Computed values

compound & space group & system & theory & remark & result & measured \\
\hline
hexagonal WAsBr & P$\bar{6}$m2 & - & PBEsol & doubtful: it includes the strain energy of another functional's geometry & energy of formation 0.2 eV/atom & - \\
tungsten disulfide & - & atomically thin sheet, in-plane strain: +1.5%, biaxial & HSE06 & - & ionization energy 6.0 eV & - \\
monoclinic ordered In$_{0.25}$Ga$_{0.5}$Al$_{0.25}$As & Cm & - & PBEsol & - & calculated smallest direct gap 0.335 eV & - \\
TiSnS$_{4}$ & - & atomically thin sheet, in-plane strain: -1%, biaxial & HSE06 & - & ionization energy 6.9 eV & - \\
beta-gallium(II) sulfide & - & [1$\bar{1}$00] axis strained uniaxially by -1.5% & GLLB-SC & - & calculated smallest direct gap 2.947 eV & unstrained GaS (P63/mmc): smallest direct gap = 3.05 eV \\
rhombohedral chromia & R$\bar{3}$c & - & PBEsol & - & volume 9 Å³/atom & volume = 9.62 Å³/atom (diffraction) \\
trigonal NbAlC$_{2}$ & P3m1 & - & PBE & - & density of states within about 0.2 eV of the Fermi level 0.158 states/eV per atom; mean Fermi velocity 4.152 10⁵ m/s; Drude plasma energy (in the basal plane) 2.359 eV; Drude plasma energy (along c) 2.190 eV; resistivity times mean free path, ρλ (mean over directions) 39.86 10⁻¹⁶ Ω m²; resistivity times mean free path, ρλ (in the basal plane) 36.34 10⁻¹⁶ Ω m² & - \\
cotunnite-type calcium fluoride & - & - & GW (G0W0 from PBE) & - & calculated smallest direct gap 11.09 eV & CaF2 (Fm-3m): smallest direct gap = 12.1 eV (far-UV reflectance) \\
low quartz (silica) & - & - & PBEsol & - & calculated smallest direct gap 5.990 eV & SiO2 (P42/mnm): optical gap = 8.75 eV (single crystal, 290 K, optical absorption threshold) \\
rhombohedral zinc metasilicate & R$\bar{3}$ & at the lattice parameters of ZnGeO$_{3}$ & PBE & - & calculated band gap 2.6 eV & - \\
WP & P63/mmc & - & PBEsol & - & bulk modulus 258 GPa & - \\
cubic AgCu$_{2}$Al & F$\bar{4}$3m & - & PBE & - & density of states within about 0.2 eV of the Fermi level 0.273 states/eV per atom; mean Fermi velocity 12.28 10⁵ m/s & - \\
rhombohedral ZnBi$_{2}$SnO$_{6}$ & R3 & - & PBEsol & - & lowest optical phonon at the zone centre (negative if imaginary) 85.87 cm⁻¹; mean electronic relative permittivity 6.092; long-wavelength refractive index (mean over directions) 2.468; birefringence (extraordinary less ordinary index) -0.096 & - \\
orthorhombic ordered Mg$_{0.75}$Zn$_{0.25}$O & Cmmm & [100] axis strained uniaxially by +1.5% & MACE-MPA-0 (machine-learned potential) & - & energy relative to the unstrained cell 1.608 meV/atom; uniaxial stress, positive in tension 3.465 GPa & - \\
elpasolite dipotassium sodium hexafluoroaluminate & - & -0.75% (111) biaxial strain & MACE-MPA-0+D3(BJ) (machine-learned potential) & - & energy relative to the unstrained cell 0.442 meV/atom; mean in-plane stress, positive in tension -0.711 GPa & - \\
trigonal PtNi$_{7}$Si$_{4}$ & P$\bar{3}$m1 & at 5 GPa & r2SCAN & - & density of states within about 0.4 eV of the Fermi level 0.452 states/eV per atom & - \\
orthorhombic In$_{3}$SbBi$_{2}$ & Pmm2 & +1% (001) biaxial strain & PBE+D3 & - & mean in-plane stress, positive in tension 0.577 GPa & - \\
Ta2TiC3 & P-3m1 & -1.5% uniaxial strain along [0001] & PBEsol & - & calculated band gap 0.0 eV & - \\
rhombohedral YSc$_{2}$In$_{2}$N$_{5}$ & R$\bar{3}$m & 0% unlike-species pairs, R$\bar{3}$m ordering & PW91 & - & calculated band gap 0.7 eV & - \\
rhombohedral tetratin triphosphide & R$\bar{3}$m & - & LDA & - & energy of formation 0.0 eV/atom & - \\
cubic ordered Sc$_{0.5}$In$_{0.5}$N & Fd$\bar{3}$m & - & r2SCAN & - & energy of formation -1.0 eV/atom & - \\
orthorhombic hafnium silicate & Cmmm & - & SevenNet-l3i5 (machine-learned potential) & - & energy of formation -2.9 eV/atom & HfSiO4 (hafnon (zircon structure), I41/amd): formation enthalpy = -2050.6 kJ/mol, or -3.5422 eV/atom (298 K, drop solution calorimetry) \\
monoclinic ordered CuCl$_{0.25}$I$_{0.75}$ & Cm & under +5.4% shear between [001] and [010] & PBE & - & hole mass (harmonic mean over directions) 0.562 m_e & - \\
WC-type hafnium nitride & - & - & PBE & - & density 13.30 g/cm³; mean distance to the nearest neighbour 2.301 Å; lattice constant a 3.092 Å; lattice constant c 2.903 Å; mean distance from the Hf site to its 6 nearest neighbours 2.301 Å & HfN (cubic, Fm-3m): density = 13.94 g/cm³ (theoretical (X-ray) density) \\